DFT results

compound; space group; system; theory; volume per atom [A^3/atom]; measured
trigonal ordered Cd0.5Mg0.5S0.5Se0.5; P3m1, #156; -; PET-OMat-S (machine-learned potential); 26.5; -
tetragonal rutile SnO2; -; -; vdW-DF-cx; 12.7; volume = 11.92 Å³/atom (diffraction)
Pd3Cu3Sn2; P-6m2; -; GGA-PBE; 16.1; -
211 MAX phase AlTi2C; -; +1.5% biaxial strain in the (0001) plane; GGA-PBEsol; 13.9; -
tetragonal AlCuPt2; I-4m2, #119; -; AM05; 13.8; -
tetragonal PtS; -; at 10 GPa; GGA-PBE; 17.7; PtS (P42/mmc) at ambient pressure: volume = 18.36 Å³/atom (diffraction)
tetragonal InTlSe2; -; -; PET-MAD-S 1.6 (machine-learned potential); 28.9; volume = 27.77 Å³/atom (diffraction)
cubic InP; F-43m, #216; -1% biaxial strain in the (110) plane; GGA-PBEsol; 25.1; unstrained InP (F-43m): volume = 25.41 Å³/atom (diffraction)
hexagonal ScBaGeH; P-6m2, #187; -; PET-OMAD-S (machine-learned potential); 22.1; -
cubic SnBaO3; Pm-3m, #221; at 5 GPa; GGA-PBEsol; 13.6; SnBaO3 (Pm-3m) at ambient pressure: volume = 13.87 Å³/atom (diffraction)
WMoGe; P3m1; -; r²SCAN; 15.6; -
wurtzite ZnO; P63mc; at 4 GPa; PET-OMat-S (machine-learned potential); 12.0; ZnO (P63mc) at ambient pressure: volume = 11.90 Å³/atom (298 K, diffraction)
brucite MgH2O2; -; at 3 GPa; PBE+D3(BJ); 7.6; MgH2O2 (P-3m1) at ambient pressure: volume = 8.15 Å³/atom (diffraction)
vacancy-ordered double perovskite SnCs2Cl6; -; -; PET-OMat-S (machine-learned potential); 34.6; volume = 30.77 Å³/atom (diffraction)
fcc Ca; Fm-3m, #225; -; GGA-PBEsol; 40.6; volume = 43.34 Å³/atom (diffraction)
BInN2; I-42d; -; GGA-PBEsol; 9.6; -